tetragonal ScPtPdZn in I-4m2, No. 119
functional: SCAN+rVV10
mean atomic volume: 15.2 Å³/atom

hexagonal Ru2Ge in P-62m, No. 189
functional: PET-OMAD-S (machine-learned potential)
elastic stiffness constant C44: 106.0 GPa
Poisson's ratio ν_H in the Hill approximation: 0.352
polycrystalline longitudinal sound velocity: 5.593 km s⁻¹
aggregate shear-wave velocity V_S: 2.672 km s⁻¹
Debye temperature from elastic wave velocities: 371.0 K

Ti2SnO6 in P-31m
functional: DFT-PBEsol
heat of formation: -2.63 eV per atom

orthorhombic TiVGe in Pmm2, No. 25
functional: DFT-PBEsol
electron-phonon resistivity at 300 K: 25.8 micro-ohm cm

monoclinic AgAsO2 in P2_1/m, No. 11
functional: EV93
relative permittivity ε_r (electronic contribution, averaged over directions): 6.109
mean long-wavelength refractive index: 2.472

monoclinic TiSiTa2C4 in P2/m, No. 10, at the lattice parameters of TiAlTa2C4
functional: DFT-PBEsol
electronic DOS in a window of about ±0.2 eV centered on the Fermi energy: 0.332 states/eV per atom

AgCu2VSe4 in P-42m
functional: r2SCAN+SOC
heat of formation: -0.52 eV per atom

tetragonal Hg4Ag3 in I4/mmm, No. 139
functional: r2SCAN+SOC
remark: doubtful: it includes the strain energy of another functional's geometry
heat of formation: 0.03 eV per atom
observed: Hg4Ag3 (phase not stated): formation enthalpy = -1.3 kJ/mol

cubic Ca2Sn in Fm-3m, -2% uniaxial strain along [001]
functional: BLYP+D3
mean atomic volume: 34.1 Å³/atom

monoclinic ScBiO3 in Cc, No. 9, +3% (001) biaxial strain, out-of-plane dimension fixed
functional: GAM
computed smallest valence-to-conduction band gap at the same k-point: 3.074 eV

triclinic Na3LiH4Te4 in P1, No. 1
functional: DFT (LDA)
remark: doubtful: it includes the strain energy of another functional's geometry
heat of formation: -0.39 eV per atom

rhombohedral PdPt2Bi2 in R-3m, No. 166, (0001) in-plane biaxial strain of +1%
functional: r2SCAN+SOC
mean atomic volume: 21.6 Å³/atom

trigonal magnesium orthosilicate (Mg2SiO4) in P-3m1, No. 164
functional: DFT-PBEsol
mean atomic volume: 10.5 Å³/atom
observed: Mg2SiO4 (Pnma): volume = 10.37 Å³/atom (295 K, diffraction)

ScHfIrPd in F-43m
functional: DFT-PBEsol
remark: without LO-TO splitting
maximum zone-center phonon frequency (no LO-TO splitting): 236 cm^-1

Ba3Lu4O9 in R32
functional: SCAN0
computed smallest valence-to-conduction band gap at the same k-point: 5.666 eV
observed: Ba3Lu4O9 (R3): band gap = 5.64 eV (powder, diffuse reflectance)

trigonal Hf2N2Se in P-3m1, No. 164
functional: TASK
computed band-gap energy: 1.32 eV

orthorhombic YRhC2 in Amm2, No. 38, -2% strain applied along the [010] axis
functional: LDA+SOC
remark: doubtful
mean magnitude of the group velocity on the Fermi surface: 3.481 10⁵ m/s

Be4S3O in P-43m
functional: AM05
static k value: 8.5

monoclinic Ti4PAsBiSb in P2/m, No. 10, (001) in-plane biaxial strain of -1.5%
functional: DFT-PBEsol
lowest ω_opt(Γ) (< 0 if imaginary): 62.50 cm^-1

YPdP in F-43m
functional: DFT-r2SCAN
remark: doubtful
effective mass of electrons: 0.52 m_0

tetragonal Ru2Al3 in I4/mmm, No. 139, (110) in-plane biaxial strain of -3%
functional: DFT-r2SCAN
lattice parameter a: 3.060 Å
c-axis lattice parameter: 13.84 Å
calculated density: 7.262 g cm⁻³
average distance from each atom to its closest neighbor: 2.471 Å
shortest Ru–neighbor distance in the first coordination shell: 2.446 Å
longest Ru–neighbour distance in the first coordination sphere: 3.060 Å

trigonal La2Au in P-3m1, No. 164
functional: DFT-PBEsol
computed band-gap energy: 0.00 eV

cubic ZnGaAl in F-43m, No. 216
functional: DFT (LDA)
electronic DOS in a window of about ±0.2 eV centered on the Fermi energy: 0.303 states/eV per atom
mean magnitude of the group velocity on the Fermi surface: 11.51 10⁵ m/s

monoclinic Cu2ZnSiSSe3 in Cm, No. 8
functional: DFT-PBEsol
lowest ω_opt(Γ) (< 0 if imaginary): 64.39 cm^-1

cubic antiperovskite La3AlC, at the lattice parameters of La3AlO
functional: DFT-HSE06
computed band-gap energy: 0.00 eV

cubic CaMnCr4Se8 in F-43m, No. 216, +0.5% strain applied along the [111] axis
functional: HISS
computed band-gap energy: 1.62 eV

cubic MgTiIrIn in F-43m, No. 216
functional: B3LYP
computed band-gap energy: 1.63 eV

rhombohedral B7P2Bi3Sb2 in R3m, No. 160, under 2.5 GPa pressure
functional: DFT-HSE06
computed smallest valence-to-conduction band gap at the same k-point: 0.877 eV

hexagonal Au2B in P6_3/mmc, No. 194
functional: AM05
electronic DOS in a window of about ±0.2 eV centered on the Fermi energy: 0.286 states/eV per atom

AlB2-type yttrium disilicide, +3.6% shear, axes [0001] and [1-100]
functional: SevenNet-0 (machine-learned potential)
strain energy per atom: 1.672 meV per atom
shear stress component: 0.782 GPa

cubic CsRbCdZnF6 in F-43m, No. 216
functional: CAM-B3LYP
aggregate shear-wave velocity V_S: 2.464 km s⁻¹
Debye temperature from elastic wave velocities: 324.9 K

orthorhombic Li3Sc3Ag3Al2Ga in Imm2, No. 44, (001) in-plane biaxial strain of +0.5%
functional: DFT-r2SCAN
strain energy per atom: 0.294 meV per atom
average of the two in-plane principal stresses (tension taken as positive): 0.557 GPa